Computed values

## DyTaN2 [Pnma], (110) surface
r2SCAN results
work function: 3.17 eV

## triclinic sodium vanadium molybdenum oxide (Na2VMoO6) [#1]
r²SCAN+U results
net moment: 0.00 μB/atom

## tetragonal CsZr4O16As3 [#111]
r2SCAN results
net moment: 0.00 μB/atom

## tetragonal Sn3MgSb3As [#99]
r2SCAN results
net moment: 0.00 μB/atom

## zinc-blende GaSb [F-43m]
r²SCAN+rVV10 results
lattice thermal conductivity along a at 300 K by the Boltzmann equation in r2SCAN: 37.93 W/(m K)
lattice thermal conductivity along b at 300 K by the Boltzmann equation in r2SCAN: 37.93 W/(m K)
lattice thermal conductivity along c at 300 K by the Boltzmann equation in r2SCAN: 37.93 W/(m K)
free path beyond which half of the heat is carried at 300 K by the Boltzmann equation in r2SCAN: 482.8 nm
mean lattice thermal conductivity with one isotope of each element at 300 K by the Boltzmann equation in r2SCAN: 38.90 W/(m K)
share of the heat-carrying phonons' scattering that is by four-phonon collisions at 300 K by the Boltzmann equation in r2SCAN: 22.0 %
experiment: thermal conductivity 36 W/(m K) (300 K, handbook value), thermal conductivity 33 W/(m K) (zincblende, 298 K)

## rhombohedral rubidium scandium sulfide (RbScS2) [#166]
HSE06 results
energy of formation: -1.91 eV/atom

## V2W2O11 [P21/c]
r²SCAN+U results
energy of formation: -2.22 eV/atom

## monoclinic calcium lutetium tantalum nitride (Ca2Lu2TaN5) [#5]
r2SCAN results
volume: 13.3 Å³/atom